Calculated properties

r2SCAN+U run on Co3TeO6 (space group R3) (remark: the magnetic order is undecided) finished: net magnetization = 0.0 μB/atom
PBE run on Cd₃Tb (space group Cmcm, #63) finished: mean atomic volume = 24 A^3/atom; vs expt.: volume = 23.16 Å³/atom (diffraction)
r²SCAN run on SrPtF6 (space group R-3m) finished: net magnetization = 0.0 μB/atom
r2SCAN+rVV10 run on CrSe₂O₆ (space group P2₁/c, #14) finished: mean atomic volume = 13 A^3/atom
r2SCAN+rVV10 run on Ga₄CdSb₄Te (space group Imm2, #44) finished: heat of formation = -0.2 eV atom⁻¹
r2SCAN+rVV10 run on MoWRbBr₇ (space group P1, #1) finished: maximum magnetic moment on an individual atom = 1.65 μ_B, net magnetization = 0.00 T
PBE run on dichromium nitride (space group Pnnm, #58), without spin polarization finished: crystallographic density Dx = 6.82 g/cc, E_coh = 4.89 eV atom⁻¹, density of states at the Fermi level = 1.05 per eV per atom; vs expt.: Cr2N (hexagonal, P-31m): density = 6.51 g/cm³ (theoretical density), cohesive energy = 4.78 eV per atom (atomization enthalpy at 298 K, thermochemical cycle)
r2SCAN+rVV10 run on Ag₂Rb₂SiTe₄ (space group Ibam, #72) finished: heat of formation = -0.6 eV atom⁻¹
r²SCAN run on Sc3Ni3Ga2Si (space group P-62m) finished: heat of formation = -0.7 eV atom⁻¹
HSE06 run on Hf₂BiCsO₆ (space group Pmc2₁, #26) finished: computed minimum direct band gap = 5.63 eV
LDA run on LiAlC₂O₆ (space group R-3, #148), compare: mixture finished: LDA equilibrium volume = 8.26 A^3/atom, LDA-calculated formation enthalpy ΔHf at 0 K = -2.272 eV atom⁻¹
r2SCAN+rVV10 run on NaNiAs (space group P4/nmm) finished: heat of formation = -0.4 eV atom⁻¹
r²SCAN run on AlMn₄LiAs₄ (space group I-42m, #121) finished: mean atomic volume = 21 A^3/atom
r²SCAN run on GaNaGe₂O₆ (space group C2/c, #15) finished: crystallographic density Dx = 4.87 g/cc, decomposition energy ΔEd (compound minus competing phases) = -6 meV per atom, E_coh = 4.82 eV atom⁻¹
HSEsol run on RbLi2PS4 (space group I-42m) finished: computed minimum direct band gap = 3.45 eV, crystallographic density Dx = 2.46 g/cc, decomposition energy ΔEd (compound minus competing phases) = 7 meV per atom
r2SCAN+U+rVV10 run on MnRb₂ICl₃ (space group I4mm, #107) finished: crystallographic density Dx = 3.45 g/cc, decomposition energy ΔEd (compound minus competing phases) = 5 meV per atom
PBE run on Rh₂Te₃ (space group Pbcn, #60) finished: shear modulus μ = 45.3 GPa, modulus of elasticity in tension = 119 GPa
PBE+D3 run on C3H4SeS (space group P-1) finished: crystallographic density Dx = 2.07 g/cc
HSE06 run on SmPmN₂ (space group R-3m, #166) (remark: 4f levels left out) finished: computed band gap = 0.6 eV
HSE06 run on Ca₂P₂Se₆ (space group R-3, #148) finished: computed minimum direct band gap = 3.27 eV
r2SCAN+U+rVV10 run on MoScI₂Br₄ (space group Pmma, #51) finished: maximum magnetic moment on an individual atom = 2.28 μ_B, net magnetization = 0.00 T, energetic preference for ferromagnetism over the lowest-lying alternative ordering = -123 meV per magnetic atom
PET-OMAD corrected by PBEsol run on magnesium metavanadate (space group I4/mmm, #139), temperature: 800 finished: spread in axial thermal expansivity (largest minus smallest) from 300 to 800 K, by molecular dynamics with an interatomic potential corrected by density functional theory = 1.1 10⁻⁶/K
r²SCAN run on bismuth orthoborate (space group P6₃22, #182) finished: net magnetization = 0.0 μB/atom
constrained RPA (on PBEsol's bands without spin) run on copper(II) fluoride (space group I4₁/amd, #141) finished: constrained-RPA on-site interaction U for the frontier d manifold = 8.4 eV, on-site exchange interaction J of the frontier d bands in the constrained random-phase approximation = 0.62 eV, cRPA U/W ratio of the frontier d bands = 2.73, energy cost of moving an electron between two ions divided by the hopping broadening of its orbitals = 3.57